When rhombohedral CCdN2 in R-3m, rhombohedral is calculated with r²SCAN+rVV10, the magnetic moment is 0.00 μB per atom.
We ran HSE06 hybrid DFT on CsTaSe3 in P63mc and found that its calculated band gap is 0.51 eV.
When tetragonal La3N6Ta2 in I4/mmm, tetragonal is calculated with r2SCAN meta-GGA, the magnetic moment is 0.00 μB per atom.
When tetragonal AsCu2LiSe4 in I-4, tetragonal is calculated with HSE06 hybrid DFT, the mean atomic volume is 22.1 Å³/atom.
We ran HSEsol on Ag15HgCd8Ge7BSe32 in P1 and found that its calculated band gap is 0.68 eV.
When trigonal F36Ga8GdIn3 in P3, trigonal is calculated with r2SCAN meta-GGA (remark: the magnetic order is undecided), the max. atomic moment is 6.83 μ_B, the μ0M is 0.13 T and the energy gain of the FM state over the most stable alternative spin configuration is 0.0 meV per magnetic atom.
When Bi2O3 in C2/m is calculated with r²SCAN+D4, the mean atomic volume is 16.5 Å³/atom. Measurements on Bi2O3 (P-421c) find a volume of 16.91 Å³/atom (diffraction).
When monoclinic BiO2Tl in C2/c, monoclinic is calculated with r2SCAN meta-GGA, the calculated minimum direct energy gap is 2.62 eV.
We ran r2SCAN meta-GGA on MgGaS2Cl in P-3m1 and found that its calculated minimum direct energy gap is 2.07 eV.
We ran r²SCAN+rVV10 on Na6Ag4Mg5Si5O20 in Pc and found that its magnetic moment is 0.00 μB per atom.
When cubic Ta in Im-3m, cubic is calculated with r2SCAN meta-GGA, the shear modulus is 66 GPa and the elastic modulus (E) is 180 GPa. In the lab, Ta (Im-3m) shows a shear modulus of 69.2 GPa (bcc, polycrystal, 298 K) and a Young's modulus of 180 GPa (bcc).
When tetragonal Cl4Cs5Hg in P4/mmm, tetragonal is calculated with r²SCAN+rVV10, the calculated band gap is 0.00 eV.